Crystal & Symmetry & measured & Method & Remark & Result \\
\hline
In2CrTe4 & C2 & - & r2SCAN & the magnetic order is undecided & maximum local magnetic moment 3.63 μ_B; μ_0M_s 0.00 T; energy change from FM to the most stable non-FM ordering -1 meV per magnetic atom \\
Fe2CoB2 & P4/mbm & - & r2SCAN & - & maximum local magnetic moment 2.35 μ_B; μ_0M_s 1.68 T; magnitude of the spin polarisation P at the Fermi energy 45 %; energy change from FM to the most stable non-FM ordering 116 meV per magnetic atom \\
cubic Ti4Pt4AlGe3 & P-43m, No. 215 & - & r2SCAN & - & maximum local magnetic moment 0.21 μ_B; μ_0M_s 0.04 T; magnitude of the spin polarisation P at the Fermi energy 54 % \\
orthorhombic CuGeO3 (copper germanate) & Pmma, No. 51 & - & HSE06 & the magnetic order is undecided & maximum local magnetic moment 0.76 μ_B; μ_0M_s 0.00 T \\
tetragonal FeRh2Pd & P4/mmm, No. 123 & - & r2SCAN & - & maximum local magnetic moment 3.42 μ_B; μ_0M_s 0.95 T; magnitude of the spin polarisation P at the Fermi energy 14 %; energy change from FM to the most stable non-FM ordering 73.5 meV per magnetic atom \\
orthorhombic Ba2Cu3CoS4 & C222, No. 21 & - & PBEsol & - & maximum local magnetic moment 1.51 μ_B; μ_0M_s 0.13 T; magnitude of the spin polarisation P at the Fermi energy 99 %; energy change from FM to the most stable non-FM ordering 24 meV per magnetic atom \\
orthorhombic Al2VO4 & Pmma, No. 51 & - & r2SCAN+U & - & maximum local magnetic moment 2.12 μ_B; μ_0M_s 0.00 T; energy change from FM to the most stable non-FM ordering -299 meV per magnetic atom \\
CrRh2Te4 & C2/m & - & r2SCAN & - & maximum local magnetic moment 3.55 μ_B; μ_0M_s 0.00 T; magnitude of the spin polarisation P at the Fermi energy 0.00 %; energy change from FM to the most stable non-FM ordering -18 meV per magnetic atom \\
rhombohedral GaCr3Te8 & R-3m, No. 166 & - & r2SCAN+rVV10 & - & maximum local magnetic moment 3.06 μ_B; μ_0M_s 0.00 T; magnitude of the spin polarisation P at the Fermi energy 0.00 %; energy change from FM to the most stable non-FM ordering -39.2 meV per magnetic atom \\
M-gadolinium niobate & - & - & r2SCAN & - & maximum local magnetic moment 6.88 μ_B; μ_0M_s 0.00 T; energy change from FM to the most stable non-FM ordering -1 meV per magnetic atom \\
monoclinic Zn5Ni24CrO30 & C2/m, No. 12 & - & r2SCAN+U & - & maximum local magnetic moment 3.05 μ_B; μ_0M_s 0.08 T; energy change from FM to the most stable non-FM ordering -82.9 meV per magnetic atom \\
rhombohedral ThCo & R-3m, No. 166 & - & r2SCAN+rVV10 & - & maximum local magnetic moment 0.44 μ_B; μ_0M_s 0.00 T; magnitude of the spin polarisation P at the Fermi energy 0.00 %; energy change from FM to the most stable non-FM ordering -6 meV per magnetic atom \\
monoclinic NiPt & P2/m, No. 10 & Ni0.5Pt0.5 (alloy, Fm-3m): ordered moment 0.28 μB (for Ni, magnetic diffuse neutron scattering); NiPt (disordered, Fm-3m): saturation moment per atom 0.25 μB (disordered, vibrating sample magnetometer) & r2SCAN & the magnetic order is undecided & maximum local magnetic moment 1.07 μ_B; μ_0M_s 0.55 T; magnitude of the spin polarisation P at the Fermi energy 49 %; energy change from FM to the most stable non-FM ordering 0.0 meV per magnetic atom \\
monoclinic V17Fe3Sb16 & P2, No. 3 & - & r2SCAN & - & maximum local magnetic moment 3.00 μ_B; μ_0M_s 0.00 T; magnitude of the spin polarisation P at the Fermi energy 0.00 % \\
cubic Sc6Ti6Ta4C15 & Im-3m, No. 229 & - & r2SCAN & the magnetic order is undecided & maximum local magnetic moment 0.02 μ_B; μ_0M_s 0.03 T; magnitude of the spin polarisation P at the Fermi energy 24 % \\
tetragonal Ag20Bi3RuF32 & I-42m, No. 121 & - & r2SCAN & the magnetic order is undecided & maximum local magnetic moment 1.94 μ_B; μ_0M_s 0.04 T; energy change from FM to the most stable non-FM ordering 0.0 meV per magnetic atom \\
tetragonal Co9Ga8Sb2 & P4/mmm, No. 123 & - & r2SCAN & the magnetic order is undecided & maximum local magnetic moment 0.97 μ_B; μ_0M_s 0.05 T; magnitude of the spin polarisation P at the Fermi energy 13 %; energy change from FM to the most stable non-FM ordering -35 meV per magnetic atom \\
orthorhombic Cu2OCl2 & Fddd, No. 70 & ordered moment 0.64 μB (for Cu, powder neutron diffraction) & r2SCAN & - & maximum local magnetic moment 0.57 μ_B; μ_0M_s 0.00 T; energy change from FM to the most stable non-FM ordering -20 meV per magnetic atom \\
monoclinic Rb2Cu3O4 & C2/m, No. 12 & - & r2SCAN+U+rVV10 & - & maximum local magnetic moment 0.64 μ_B; μ_0M_s 0.00 T; energy change from FM to the most stable non-FM ordering -102 meV per magnetic atom \\
Y3ZrTiPt3 & P-31m & - & r2SCAN & the magnetic order is undecided & maximum local magnetic moment 0.82 μ_B; μ_0M_s 0.00 T; magnitude of the spin polarisation P at the Fermi energy 0.00 %; energy change from FM to the most stable non-FM ordering -3.2 meV per magnetic atom \\
MnFe5Si4 & R-3m & - & r2SCAN & the magnetic order is undecided & maximum local magnetic moment 2.85 μ_B; μ_0M_s 0.40 T; magnitude of the spin polarisation P at the Fermi energy 41 %; energy change from FM to the most stable non-FM ordering 3 meV per magnetic atom \\
rhombohedral PbPd7BrF15 & R3, No. 146 & - & r2SCAN0 & the magnetic order is undecided & maximum local magnetic moment 1.53 μ_B; μ_0M_s 0.07 T; energy change from FM to the most stable non-FM ordering -33 meV per magnetic atom \\
monoclinic Fe7PtZr8F48 & C2/m, No. 12 & - & r2SCAN+U & the magnetic order is undecided & maximum local magnetic moment 3.50 μ_B; μ_0M_s 0.05 T; energy change from FM to the most stable non-FM ordering -0.8 meV per magnetic atom \\
SmVO3 & Pnma & - & r2SCAN+U & 4f moments left out & maximum local magnetic moment 1.50 μ_B; μ_0M_s 0.00 T; energy change from FM to the most stable non-FM ordering -7 meV per magnetic atom \\